First-principles data

CH₃Cl (P2₁/c) / PET-OMat-S+D3(BJ) (machine-learned potential) / average volume per atom: 12.8 Å³ per atom
BeHgMgS₃ (beryllium mercury magnesium sulfide) (Imm2) / PBEsol / average volume per atom: 20.3 Å³ per atom
NaNbWO₆ (sodium niobium tungsten oxide) (P4̄2₁m), +1% (001) biaxial strain / r2SCAN / average volume per atom: 12.6 Å³ per atom
Ti-Co-Al compound TiCo₃Al₂ (P4/mmm) / LDA / average volume per atom: 11.5 Å³ per atom
Zr₃TiS₈ (zirconium titanium sulfide) (P4̄3m) / r2SCAN / average volume per atom: 20.2 Å³ per atom
Ru₃Ga₂B₂ (ruthenium gallium boride) (Cmmm) / PBEsol / average volume per atom: 11.2 Å³ per atom
Mg-Pt-Zn compound Mg₃Pt₃Zn₂ (Immm), +1.5% (001) biaxial strain / r2SCAN / average volume per atom: 15.4 Å³ per atom
Ca-Pd-Au compound CaPdAu (Imma) / PBEsol / average volume per atom: 19.4 Å³ per atom
Sc5As4Te (Immm) / PET-OMat-S (machine-learned potential) / average volume per atom: 21.6 Å³ per atom
PtGe₄ (platinum germanide) (P3₁21) / r2SCAN+rVV10 / average volume per atom: 17.8 Å³ per atom
TiFePd2 (I4/mmm) / HSE06 / average volume per atom: 14.6 Å³ per atom
C₆H₈N₂O₂ (P2₁/c), -2% (010) biaxial strain / HSE06+D3 / average volume per atom: 8.4 Å³ per atom; vs experiment: unstrained C6H8N2O2 (P21/c): volume = 9.31 Å³/atom (293 K, diffraction)
anticotunnite Li₂O / rigid-ion Morse (force field) / average volume per atom: 7.8 Å³ per atom; vs experiment: Li2O (Fm-3m): volume = 8.18 Å³/atom (diffraction)
VCrCl₄I₂ (C2/m) / rVV10 (remark: not the ground state) / average volume per atom: 28.0 Å³ per atom
MnIrCoGe (F-43m) / HSE12s / average volume per atom: 13.6 Å³ per atom
Ba-Pd-Zn compound BaPdZn₃ (Pm3̄m), at 2 GPa / PBEsol / average volume per atom: 22.2 Å³ per atom
C₁₀H₆Br₂AgCl₄N₂ (P1̄), at 1 GPa / rVV10 / average volume per atom: 14.2 Å³ per atom
YbOCl (R-3m), -3% uniaxial strain along [11-20] / HSE06+D3 / average volume per atom: 18.0 Å³ per atom
Ba-Mg-Ag-Ga compound BaMgAgGa (R3m) / PBEsol / average volume per atom: 27.4 Å³ per atom
Pd-Pb compound Pd₇Pb (Fm3̄m), at 2 GPa / PBEsol / average volume per atom: 15.3 Å³ per atom
AgAuCu3In (P-3m1), P-3m1 order with 100% unlike pairs / r2SCAN / average volume per atom: 15.0 Å³ per atom
KIn₂TiCl₆ (potassium indium titanium chloride) (R3), uniaxial strain ε = -2% along [11̄00] / PBEsol / average volume per atom: 28.8 Å³ per atom
Ta₂VWN₄ (tantalum vanadium tungsten nitride) (P3m1), -1.2% (0001) biaxial strain / PET-OMat-S (machine-learned potential) / average volume per atom: 10.0 Å³ per atom
C₂₂H₂₄S₂ (P1̄), at 1.5 GPa / rVV10 / average volume per atom: 8.3 Å³ per atom; vs experiment: C22H24S2 (P-1) at ambient pressure: volume = 9.79 Å³/atom (300 K, diffraction)
RuPd₃Ge₂Si₂ (P4mm), -0.75% (001) biaxial strain / r2SCAN / average volume per atom: 14.5 Å³ per atom
Al5Ga3N4As4 (R3m) / PET-MAD-S 1.6 (machine-learned potential) / average volume per atom: 16.1 Å³ per atom
ZrPt₂S₃Se₃ (P3m1) / rVV10 / average volume per atom: 21.7 Å³ per atom
LiRhSe₂ (lithium rhodium selenide) (P3̄m1), at 4 GPa / PBEsol / average volume per atom: 16.4 Å³ per atom
Rb₂GeBr₂I₂ (I4/mmm), -1% (001) biaxial strain / PBEsol / average volume per atom: 37.5 Å³ per atom
In₄GaP₄Bi (R3m), -3% (0001) biaxial strain / GFN1-xTB (tight binding) / average volume per atom: 27.1 Å³ per atom
La₂NiVO₆ (lanthanum nickel vanadium oxide) (R3̄), at 1.5 GPa / r2SCAN+rVV10 / average volume per atom: 11.6 Å³ per atom
C₆H₁₂N₂PdS₄ (P1̄), at 6 GPa / r2SCAN+D3(BJ) / average volume per atom: 8.8 Å³ per atom